DFT results

- α-cristobalite GeO2 (P41212), +0.8% biaxial strain in the (110) plane: GGA-PBEsol out-of-plane strain normal to (110) -0.489 %
- rhombohedral LiAgF2 (R-3m), under uniaxial strain of -1% in the [1-100] direction: RPBE atomic volume 13.6 Å3/atom
- hcp iron (P6_3/mmc): GGA-PBE (remark: doubtful) lowest optical-branch frequency at the BZ center (negative for an imaginary mode) 234.9 cm⁻¹
- cubic Li3PbGaTe4 (P-43m): PET-OMAD-S (machine-learned potential) lowest optical-branch frequency at the BZ center (negative for an imaginary mode) 22.60 cm⁻¹
- trigonal ordered Hg0.375Zn0.625Te (P3m1): PET-OMat-S (machine-learned potential) lowest optical-branch frequency at the BZ center (negative for an imaginary mode) 15.08 cm⁻¹
- TiMo2SnTe8 (C2/m): GGA-PBEsol electronic DOS in a window of about ±0.4 eV centered on the Fermi energy 0.570 states/eV per atom
- orthorhombic Ni3Ag3Sn2 (Pmm2), under uniaxial strain of +1.6% in the [001] direction: GGA-PBE atomic volume 16.3 Å3/atom
- rhombohedral Pt3NiAl4 (R3): GGA-PBE (remark: doubtful: it includes the strain energy of another functional's geometry) formation energy -0.93 eV per atom
- hexagonal WTiO4 (P-6m2), constrained to the WMoO4 lattice: PBE+D3(BJ) mean nearest-neighbor separation 2.017 Å, mean Ti-site bond distance (CN = 6) 1.987 Å
- ReSSe (P-6m2): PBE+D3(BJ) (remark: without LO-TO splitting) highest Γ-point phonon frequency 343 cm⁻¹
- trigonal Te (P3121), -1.5% uniaxial strain along [11-20]: GGA-PBE strain-induced change in total energy 0.548 meV/atom, longitudinal stress in uniaxial tension (+) or compression (−) -0.337 GPa
- L21 Ni2CuSn, under uniaxial strain of +1.2% in the [111] direction: PET-MAD-S 1.6 (machine-learned potential) atomic volume 13.0 Å3/atom [expt.: unstrained Ni2CuSn (Fm-3m): volume 13.05 Å³/atom (diffraction)]
- trigonal ordered Sc0.25Ga0.25Al0.5N (P3m1): GGA-PBE lowest optical-branch frequency at the BZ center (negative for an imaginary mode) 97.17 cm⁻¹, average ε_∞ 5.617, orientationally averaged refractive index in the long-wavelength limit 2.370, signed birefringence (n_ε − n_ω) -0.009
- CaCdF4 (R-3m), +1.5% biaxial strain in the (10-10) plane: HSE06@PBE calculated minimum direct band gap 6.495 eV
- rhombohedral BaSrNBr (R3m): GGA-PBEsol atomic volume 26.2 Å3/atom
- orthorhombic ordered Hf0.25Zr0.375Ti0.375Si (Pmm2): SCAN (remark: doubtful: it includes the strain energy of another functional's geometry) formation energy -0.50 eV per atom
- orthorhombic Fe4Ni (Fmmm), -2% (001) biaxial strain: WC magnetization M 1.94 Bohr magnetons per atom [expt.: unstrained Fe0.8Ni0.2 (alloy): saturation moment per atom 2.22 μB]
- Pb2OBr2 (Cmmm): GGA-PBE atomic volume 27.3 Å3/atom
- SnSiGe (Cm), +0.8% biaxial strain in the (100) plane: GFN1-xTB (tight binding) (remark: without LO-TO splitting) highest Γ-point phonon frequency 373 cm⁻¹
- orthorhombic ordered InP0.25As0.75 (I2_12_12_1): GFN1-xTB (tight binding) energy relative to the ordered P-4m2 structure -2.170 meV/atom
- tetragonal RbCuAlN2 (P-4m2): GGA-PBE lattice parameter a 3.681 Å, cell length c 6.337 Å, density 3.945 g/cm³, mean nearest-neighbor separation 2.197 Å
- GaAlN2 (R3m): GGA-PBEsol compression modulus 195 GPa
- trigonal RbAgI2 (P-3m1), pressure: 1 GPa: PET-MAD-S 1.6 (machine-learned potential) lowest optical-branch frequency at the BZ center (negative for an imaginary mode) 56.31 cm⁻¹
- trigonal ordered CdSe0.5Te0.5 (P3m1), +1.6% (0001) biaxial strain: bond-order (force field) strain-induced change in total energy 4.155 meV/atom, average in-plane stress (tensile positive) 1.309 GPa